Computed values

DFT-HSE06 gives a neutral native As interstitial (As$_{i}$) in In$_2$NAs (space group P1) (24-atom simulation cell) a calculated electronic gap between occupied and empty levels of 0.000 eV.
DFT-r2SCAN gives the (101) facet of KRh$_2$As$_2$ (space group I4/mmm) (film thickness 11.4 Å) a surface energy σ of 0.94 J/m^2.
HSE06+D3(BJ) predicts that Nb$_2$Se$_3$Te (space group P$\bar{6}$m2) has a density of states within about 0.4 eV of the Fermi energy of 0.670 states/eV per atom.
DFT-r2SCAN predicts that ZrTi2V6Mn3 (space group Immm) has a density of states within about 0.4 eV of the Fermi energy of 0.984 states/eV per atom, a modulus of rigidity (Hill average) of 45.78 GPa, a VRH Young's modulus of 126.7 GPa, an E$_{mix}$ (ref. TiV$_2$Mn and ZrV$_2$Mn, both Immm) of 3.770 meV atom⁻¹, a ν (Hill average) of 0.383 and a longitudinal wave speed c$_L$ in a polycrystal of 6.032 km/s.
MACE-MPA-0 (machine-learned potential) predicts that AuRb4KO2Te (space group P4/mmm) has a Debye temperature from elastic constants of 167.8 K.
AM05 predicts that SrPt$_3$Si$_2$ (space group P6/mmm) has a bulk modulus B$_0$ of 153 GPa.
DFT (LDA) predicts that the (11-20) ordered K0.5Na0.5CdSb surface (space group P-3m1, #164) (film thickness 4.8 Å) has a valence band maximum below the vacuum level of 3.99 eV.
DFT-HSE06 gives the (001) surface of Ti3MoIr (space group Cmcm) (8.8 Å film) a calculated E$_{gap}$ of 0.00 eV.
MACE-MPA-0+D3(BJ) (machine-learned potential) predicts that Lu$_4$S$_5$O$_3$ (space group Cm) has a ΔE$_f$ of -2.31 eV/atom.
DFT-PBEsol gives Zn substituting for Al (Zn$_{Al}$) in AuCu$_2$AlS$_4$ (space group I$\bar{4}$2m) (1 of 4 replaced) a density of states within about 0.4 eV of the Fermi energy of 0.593 states/eV per atom.
DFT-r2SCAN gives In substituting for Zn (In$_{Zn}$) (next to 3 Hf, 8 Ni and 3 Zn) in HfNi$_3$Zn$_2$ (space group P$\bar{3}$m1) (1 of 12 replaced) (remark: doubtful) a ΔE$_{sub}$ of 0.33 eV.
DFT (LDA) gives CuCrSnSe$_4$ (space group Imma) a magnetic moment of 0.42 μB per atom.
DFT-HSE06 gives the (110) facet of TiSnS$_2$Se$_2$ (space group Imm2) (film thickness 15.3 Å) a calculated minimum direct energy gap of 0.932 eV.
SCAN gives Ir2PtCuAl8 (space group P422) a density of states within about 0.4 eV of the Fermi energy of 0.393 states/eV per atom.
r²SCAN+D3(BJ)-ATM predicts that a neutral missing Se atom (v$_{Se}$) (7-fold site) in Cs$_2$SrSn$_2$Se$_4$ (space group C2/m) (27-atom simulation cell) has a calculated widest DOS gap near the Fermi level E$_F$ of 0.928 eV and a calculated electronic gap between occupied and empty levels of 0.928 eV.
AM05 gives Sn substituting for Sb (Sn$_{Sb}$) (next to 4 Al) in In$_2$Al$_3$As$_3$Sb$_2$ (space group Imm2) (1 of 10 replaced) a calculated widest DOS gap near the Fermi level E$_F$ of 0.275 eV and a calculated electronic gap between occupied and empty levels of 0.000 eV.
DFT-r2SCAN gives Y$_3$FeAg (space group P2$_1$/m) a lattice parameter along the a axis of 8.334 Å, a b lattice parameter of 3.807 Å, a unit-cell parameter c of 8.434 Å, a crystal density of 5.743 g/cm^3, a mean nearest-neighbour (NN) spacing of 2.749 Å and a ∠(a, c) of the conventional cell of 111.5 degrees.
TASK predicts that Mg$_4$HgSeTe$_4$ (space group I$\bar{4}$) has a hole effective mass m$_h$* harmonically averaged over directions of 0.654 m_0.
DFT-HSE06 gives Sc substituting for Sb (Sc$_{Sb}$) (site 1 of 3) in SbTe (space group P$\bar{3}$m1) (1 of 18 replaced) a calculated electronic gap between occupied and empty levels of 0.154 eV.
DFT-r2SCAN predicts that BaCuSeF (space group P4/nmm) has a lattice parameter along the a axis of 4.221 Å and a unit-cell parameter c of 9.172 Å. In the lab, BaCuSeF (P4/nmm) shows a = 4.239, c = 9.122 Å.
HISS gives the (100) facet of Ba$_2$ThS$_6$ (space group P4$_2$/nmc) (film thickness 10.9 Å) a calculated minimum direct energy gap of 2.906 eV. As measured, bulk Ba2ThS6 (P42/nmc) has a band gap of 2.46 eV (optical measurement).
DFT-PBEsol predicts that a neutral missing Ni atom (v$_{Ni}$) in Mg$_2$Rh$_5$NiB$_2$ (space group P4/mbm) (40-atom simulation cell) has a density of states within about 0.4 eV of the Fermi energy of 0.689 states/eV per atom, a spin polarization P close to the Fermi level of -14.47 % and a maximum spin magnetic moment on a single atom of 0.786 μB.
HISS gives Ge2Si (space group C2) a calculated minimum direct energy gap of 1.651 eV.
BEEF-vdW predicts that Pd substituting for Ta (Pd$_{Ta}$) in ditantalum silicide (space group I4/mcm) (1 of 16 replaced) has a density of states within about 0.4 eV of the Fermi energy of 0.562 states/eV per atom.
DFT (LDA) gives Te substituting for As (Te$_{As}$) (site 3 of 5) in In$_6$Ga$_2$As$_5$Sb$_3$ (space group Pm) (1 of 10 replaced) a calculated electronic gap between occupied and empty levels of 0.000 eV.
optB88-vdW gives the (100) facet of Ag$_2$In$_3$ (space group C2/m) (film thickness 9.0 Å) a density of states within about 0.2 eV of the Fermi energy of 0.481 states/eV per atom.
DFT-PBEsol predicts that the (010) facet of ScGaN$_2$ (space group Cm) (film thickness 5.1 Å) has a surface energy σ of 1.54 J/m^2.
DFT-PBEsol predicts that vanadium substituting for Os in Li$_2$NbOsO$_6$ (space group R$\bar{3}$) (1 of 4 replaced) (remark: not the ground state; doubtful) has a ΔE$_{sub}$ of -4.84 eV.
TPSSh gives P substituting for O (next to 1 Ca, 1 O and 2 Zr) in CaZr2TeO8 (space group Cmmm) (12.5% P) a calculated widest DOS gap near the Fermi level E$_F$ of 0.893 eV, a calculated electronic gap between occupied and empty levels of 0.000 eV, a total magnetic moment per cell of 1 μB and a maximum spin magnetic moment on a single atom of 0.370 μB.
PET-OMat-S (machine-learned potential) gives KNaPuCl$_6$ (space group Cm) (remark: doubtful: the cell and its end members may not have kept one structure) an E$_{mix}$ (ref. K$_2$PuCl$_6$ and Na$_2$PuCl$_6$, both C2/m) of 9.992 meV atom⁻¹.
HSEsol predicts that a (110) film of SrTcO3 (about 10 Å thick (on the ordered crystal's own axes)) has a calculated minimum direct energy gap of 1.828 eV.
DFT (LDA) predicts that the (0001) surface of Co (space group P6/mmm) (10.4 Å film) (remark: doubtful: it includes the strain energy of another functional's geometry) has a surface energy σ of 2.83 J/m^2. Experiment gives Co (Fm-3m) a mean surface energy of 2.282 J/m² (high temperature, near melting point).